strontium chromium oxide (SrCr4O7) (C2/c) by PBE+U => net spin moment 1.00 μB per atom
rutile SnO2 (P4_2/mnm) by DFT-r2SCAN => computed minimum direct energy gap 1.745 eV [lab value: band gap = 3.6 eV (bulk)]
barium bismuth niobium oxide (Ba2BiNbO6) (P4/mmm) by DFT-PBEsol => bulk modulus B_0 121 GPa
Eu2ZnSiP (Cmc21) by PBE+U => volume 25.5 Å^3/atom
intermetallic Ru2FeSn (Fm-3m) by DFT (LDA) => net spin moment 0.96 μB per atom [lab value: saturation moment per atom = 0.825 μB (Heusler, 77 K, in a field of 7 kOe)]
Ga3AlP4 (P3m1), on the lattice of Ga3AlAs4 by HSE06@PBE => computed band gap E_g 1.77 eV
IrRhCo2 (P3m1) by SevenNet-l3i5 (machine-learned potential) (remark: without LO-TO splitting) => highest optical phonon frequency at Γ 296 1/cm
lithium tungsten oxide (Li2W2O7) (P-1), under biaxial strain of +1% in the (001) plane by HSE06@PBE => computed minimum direct energy gap 5.436 eV [lab value: unstrained Li2W2O7 (P-1): band gap = 4.03 eV (powder, UV-Vis diffuse reflectance)]
Cd5SeTe4 (Imm2) by PET-OMat-S (machine-learned potential) => arithmetic mean of the Voigt and Reuss shear moduli 13.80 GPa, VRH Young's modulus 36.69 GPa, Poisson's ratio ν_H in the Hill approximation 0.329, longitudinal wave speed c_L in a polycrystal 3.148 km s⁻¹, shear sound speed (polycrystalline) 1.589 km s⁻¹, θ_D from elastic constants 162.2 K
K3LiVO4 (C2/c) by PBE+U => cell parameter a 10.79 angstrom, cell length b 9.613 angstrom, lattice parameter c 6.015 angstrom, angle β between the conventional lattice vectors a and c 104.5 °
magnesium zinc oxide (MgZnO2) (R-3m), (0001)-plane biaxial strain: +2.4%, cell clamped out of plane by MACE-MPA-0 (machine-learned potential) => lowest zone-center optical phonon frequency (negative if imaginary) 133.9 1/cm
gold bismuth zirconium oxide (AuBiZr2O6) (P4/mmm), P = 3 GPa by SevenNet-0 (machine-learned potential) => volume 14.0 Å^3/atom
2H-SiGe, under biaxial strain of +3% in the (0001) plane by DFT (LDA) => lowest zone-center optical phonon frequency (negative if imaginary) 66.09 1/cm
intermetallic Ca3Mg2 (P4/mbm) by SevenNet-l3i5 (machine-learned potential) (remark: doubtful: it relaxed to a cell whose proportions differ from the given one's by over 8%) => arithmetic mean of the Voigt and Reuss shear moduli 9.89 GPa, VRH Young's modulus 26.25 GPa, single-crystal elastic constant C11 37.43 GPa, single-crystal elastic constant C12 19.45 GPa, single-crystal elastic constant C13 21.59 GPa, single-crystal elastic constant C33 28.91 GPa
FeSb3 (Im-3) by DFT-PBEsol => net spin moment 0.24 μB per atom
AlBAs2 (Cm) by DFT-PBEsol => volume 17.8 Å^3/atom